DFT results

orthorhombic MgVSiO4 [Imma, no. 74] by r2SCANh → mean atomic volume 9.6 A^3/atom
monoclinic Ca2FeOsO6 [P21/m, no. 11] by r2SCAN+U → mean atomic volume 11.4 A^3/atom
tetragonal SrPt2Ge2 [I4/mmm, no. 139] by r2SCAN → mean atomic volume 20.1 A^3/atom
hexagonal Sc2Hf3GaSb3 [P63/mcm, no. 193] by r2SCAN+rVV10 → mean atomic volume 20.5 A^3/atom
trigonal Cs5TlSc2(BO3)4 [P-3m1, no. 164] by r2SCAN → mean atomic volume 15.9 A^3/atom
hexagonal Ca5V3O13 [P63/m, no. 176] by r2SCAN → mean atomic volume 13.8 A^3/atom
orthorhombic BiZrNbO6 [Pna21, no. 33] by HSEsol → mean atomic volume 12.9 A^3/atom
tetragonal LaAg8In3 [I41/amd, no. 141] by r2SCAN → mean atomic volume 20.7 A^3/atom
rhombohedral nickel(II) stannate (NiSnO3) [R-3, no. 148] by r2SCAN+U → mean atomic volume 11.2 A^3/atom
tetragonal GeWO4 [P-421m, no. 113] by r2SCANh → mean atomic volume 10.2 A^3/atom
orthorhombic BaPdCu [Pmmm, no. 47], spin-restricted by r2SCAN+rVV10 → mean atomic volume 24.6 A^3/atom
rhombohedral elemental gallium (Ga) [R-3m, no. 166], spin-restricted by r2SCAN → mean atomic volume 21.7 A^3/atom [measured: Ga (Cmcm): volume 18.68 Å³/atom (257 K, diffraction)]
rhombohedral CdGe6Te7 [R3m, no. 160] by r2SCAN+rVV10 → mean atomic volume 26.9 A^3/atom
tetragonal Co2Al2Ge [P-4c2, no. 116] by r2SCAN+rVV10 → mean atomic volume 12.9 A^3/atom
orthorhombic Ca2YC6 [Immm, no. 71] by r2SCAN → mean atomic volume 15.0 A^3/atom
Ba4InO [Cmcm] by optB86b-vdW → mean atomic volume 36.0 A^3/atom